[r2SCAN meta-GGA] TiHfCN (P4/mmm, tetragonal): energy of formation = -1.49 eV per atom
[vdW-DF2] Sn (Pm-3m): volume = 34.5 Å³ per atom [lab value: Sn (I41/amd): volume = 27.06 Å³/atom (298 K, diffraction)]
[DFT (PBE)] Na₂BiSbO₆ (R3, rhombohedral), under biaxial strain of +2% in the (0001) plane: volume = 14.8 Å³ per atom
[GLLB-SC] GaAlSb₂ (R3m, rhombohedral): mean electron mass = 0.05 electron masses
[GFN1-xTB (tight binding)] Ga7N2P5 (R3m): volume = 19.9 Å³ per atom
[DFT (PBE)] ScYN₂ (P4/mmm, tetragonal): volume = 13.2 Å³ per atom
[PBE+U] TlCrSiO₄ (P2₁3, cubic): lattice constant a = 7.967 Å
[DFT (PBE)] SnHfSiO₆ (P2, monoclinic), under biaxial strain of +2% in the (001) plane: lattice constant a = 5.747 Å, lattice constant b = 6.483 Å, lattice constant c = 5.650 Å, density = 3.752 g/cm³, mean distance to the nearest neighbour = 1.774 Å, shortest distance from Hf to its first shell of neighbours = 1.941 Å
[HSE06@PBE] rhombohedral Cs₄PbBr₆: theoretical band gap = 4.80 eV [lab value: optical gap = 3.9 eV (Pb2+ A-band transition energy)]
[DFT (PBEsol)] MnTe (P63/mmc), at 2 GPa: mean Fermi velocity = 3.131 10⁵ m/s, largest spin moment on one atom = 3.560 μB [lab value: MnTe (NiAs type, P63/mmc) at ambient pressure: ordered moment = 5 μB (for Mn)]
[PET-MAD-S 1.6 (machine-learned potential)] Cs₂Na₂PBr (P4mm, tetragonal): volume = 35.1 Å³ per atom
[DFT-LDA] Co₂NiAl₄ (Cm, monoclinic) (remark: doubtful: it includes the strain energy of another functional's geometry): energy of formation = -0.48 eV per atom
[DFT (PBE)] YAlN2 (P3m1): energy of formation = -1.24 eV per atom
[DFT (PBE)] In₃BN₄ (P3m1, trigonal): volume = 13.6 Å³ per atom
[r2SCAN meta-GGA] In3AlO6 (R3), -3.6% biaxial strain in the (0001) plane: energy relative to the unstrained cell = 39.21 meV/atom, mean in-plane stress, positive in tension = -15.56 GPa
[r²SCAN+D3(BJ)] SrCa₂F₆ (I4/mmm, tetragonal), under biaxial strain of +2% in the (001) plane: static permittivity = 7.7
[r2SCAN meta-GGA] rock-salt RbCl (Fm3̄m, cubic), at a pressure of 1 GPa: theoretical band gap = 5.73 eV [lab value: RbCl (Fm-3m) at ambient pressure: band gap = 8.3 eV]
[DFT (PBE)] Mg₃ZnO₄ (Cmmm, orthorhombic): volume = 9.7 Å³ per atom
[DFT (PBEsol)] MgCd₃Zn₃Se₇ (R3m, rhombohedral), biaxially strained by +4.5% in the (0001) plane, cell otherwise fixed: mean electron mass = 0.07 electron masses
[DFT (PBE)] PbZrO2Se (P4/mmm), at 20 GPa (remark: doubtful: the cells may differ in a second way, such as a distortion that only some of them made, so their differences needn't come from the stated change): change in volume = -14.66 %
[MACE-MPA-0 (machine-learned potential)] Ti₃NiSi₈ (Pm3̄m, cubic) (remark: without LO-TO splitting): top optical phonon = 407 cm⁻¹
[r2SCAN meta-GGA] AgCrS₂O₈ (C2/m, monoclinic): largest spin moment on one atom = 2.870 μB
[DFT (PBE)] Mg₃CdHgSSe₄ (Pm, monoclinic): hole mass (harmonic mean over directions) = 0.284 m_e
[DFT-LDA] NaFeO₂ (R3̄m, rhombohedral), -0.8% axial strain in the [0001] direction: mean transverse strain = 0.178 %
[GW (G₀W₀@PBEsol)] wurtzite ZnSe (P63mc): theoretical smallest direct gap = 2.359 eV [lab value: band gap = 2.83 eV (wurtzite)]
[PET-OMAD-S (machine-learned potential)] MoPN3 (Amm2) (remark: without LO-TO splitting): top optical phonon = 1035 cm⁻¹
[DFT (PBEsol)] WTeCrMoS12 (P4): density = 3.418 g/cm³, mean distance to the nearest neighbour = 2.158 Å, lattice constant a = 5.766 Å, lattice constant c = 12.33 Å, mean distance from the S site to its first shell of neighbours = 2.345 Å
[DFT (PBE)] Li2BiAsF12 (P-1): longest distance from As to its first shell of neighbours = 1.769 Å
[DFT (PBEsol)] Be (P6₃/mmc, hexagonal): resistivity times mean free path, ρλ (along c) = 25.67 10⁻¹⁶ Ω m², Poisson's ratio (Hill average) = 0.053, longitudinal speed of sound in a polycrystal = 13.27 km/s, transverse speed of sound in a polycrystal = 9.118 km/s, elastic Debye temperature = 1487 K [lab value: Poisson's ratio = 0.08, longitudinal speed of sound = 12890 m/s (293 K), transverse speed of sound = 8.9 km/s, Debye temperature = 1440 K (hcp, low-temperature value)]
[HSE06@PBE] CaSrSn₂O₆ (P4/mmm, tetragonal): theoretical smallest direct gap = 4.218 eV
[DFT (PBE)] B₂S₂Te (I4₁md, tetragonal): volume = 17.1 Å³ per atom
[r2SCAN meta-GGA] Pt5NiGe3Si (Amm2), -3% uniaxial strain along [100]: density of states within about 0.2 eV of the Fermi level = 0.405 states/eV per atom